We ran DFT-r2SCAN on InAlO2 (Pbca) and found that its theoretical density is 4.71 g/cm^3, its E_compound − E_competing phases is 192 meV atom⁻¹ and its cohesive energy (E_coh) is 5.18 eV atom⁻¹.
When Gd3Co7Ni2B6 (Cmmm) is calculated with DFT-r2SCAN, the theoretical density is 9.01 g/cm^3, the E_compound − E_competing phases is 34 meV atom⁻¹, the cohesive energy (E_coh) is 5.48 eV atom⁻¹ and the D(EF) is 0.20 per eV per atom.
We ran DFT (LDA) on NaPd2In (I4/mmm) and found that its mean atomic volume is 16.1 Å³/atom.
We ran DFT-r2SCAN on TiTa2NbB4 (Pmm2) and found that its ΔEf is -0.90 eV atom⁻¹.
We ran DFT-PBEsol on Hf2TaSi2 (P4/mbm) and found that its mean atomic volume is 16.8 Å³/atom.
We ran r2SCAN+rVV10 on LiYPdSn (F-43m) and found that its mean atomic volume is 18.7 Å³/atom.
We ran vdW-DF-cx on 3R-TaS2 and found that its mean atomic volume is 19.0 Å³/atom. Measurements on TaS2 (Fmm2) find a volume of 35.06 Å³/atom (diffraction).
When TlIn(BO3)2 (R-3) is calculated with DFT-HSE06, the mean atomic volume is 10.9 Å³/atom.
We ran r2SCAN+rVV10 on orthorhombic ZnGeN2 and found that its ΔEf is -0.40 eV atom⁻¹.
When 1T'-TaTe2 (C2/m) is calculated with DFT-r2SCAN, the ΔEf is -0.42 eV atom⁻¹.
We ran r2SCAN with spin-orbit coupling on PbP (P-3m1) and found that its E_inv (r2SCAN, negative for inverted bands) is 0.44 eV.
We ran r2SCAN+rVV10 on NdPt4B (P6/mmm) and found that its ΔEf is -0.84 eV atom⁻¹.
When KGaBr4 (Ama2) is calculated with r2SCAN, static, by perturbation theory, the powder d_eff in the static limit is 2.74 pm/V and the static second-harmonic d coefficient for like polarizations in the most favorable direction is 3.86 pm/V.
When Li2SrSnS4 (I-42m) is calculated with r2SCAN+rVV10, the shear modulus of elasticity is 23 GPa and the modulus of elasticity is 58.8 GPa.
When Mg2HfC2 (P-3m1) is calculated with r2SCAN+rVV10, the theoretical density is 6.46 g/cm^3, the E_compound − E_competing phases is 285 meV atom⁻¹ and the cohesive energy (E_coh) is 5.31 eV atom⁻¹.
When Sc2(SCN)4S (C2/m) is calculated with DFT (LDA), the high-frequency dielectric constant ε∞ is 5.72, the lowest zone-centre optical mode frequency is 21 1/cm, the highest phonon frequency at Γ with the non-analytical term correction is 2175 1/cm, the combined spectral width of the hyperbolic regions is 251 1/cm and the lowest polar transverse optical phonon frequency ωTO is 21 1/cm.
We ran r2SCAN+rVV10 on LiAgTe (P63mc) and found that its mean atomic volume is 22.7 Å³/atom.
When K2LuZn3Si3 (P3m1) is calculated with a learned potential, which relaxed it where DFT didn't, the volume of the structure optimised with an ML potential alone is 23.72 Å³/atom, the MLIP formation energy of the MLIP-relaxed structure is -0.149 eV atom⁻¹ and the MLIP hull distance at the MLIP-optimized geometry is 91 meV atom⁻¹.
We ran r2SCAN+rVV10 on Na2W2O7 (P-1) and found that its mean atomic volume is 13.5 Å³/atom. When Na2W2O7 (Cmce) is measured, the volume is 14.36 Å³/atom (diffraction).
When Mg3TiN3F (R3m) (temperature: 300) is calculated with Boltzmann equation in PET-MAD, on a structure that the potential relaxed and DFT didn't, the average κL at room temperature (MLIP, BTE) is 6.31 W/(m·K), the largest eigenvalue of the κl tensor at room temperature (MLIP + BTE) is 6.80 W/(m·K), the MLIP-BTE phonon thermal conductivity at room temperature, minimised over all directions is 6.06 W/(m·K), the κph anisotropy ratio (max/min, 300 K, MLFF + BTE) is 1.12, the directionally averaged lattice thermal conductivity κL of the isotopically pure crystal at room temperature from the phonon BTE with an ML potential is 6.40 W/(m·K) and the MLIP-predicted mean relative line width of the phonon modes at room temperature from the Peierls-Boltzmann equation is 3.7 %.
We ran DFT-r2SCAN on ScRh4In3 (Im-3m) and found that its mean atomic volume is 16.4 Å³/atom.
We ran DFT-r2SCAN on Na3MoO3F3 (R3) and found that its ΔEf is -2.64 eV atom⁻¹.
When TlEr2In3O9 (P63cm) is calculated with DFT-r2SCAN, the shear modulus of elasticity is 51 GPa and the modulus of elasticity is 138 GPa.
We ran r2SCAN+rVV10 on Ba2AgAuP2 (P-6m2) and found that its mean atomic volume is 25.5 Å³/atom.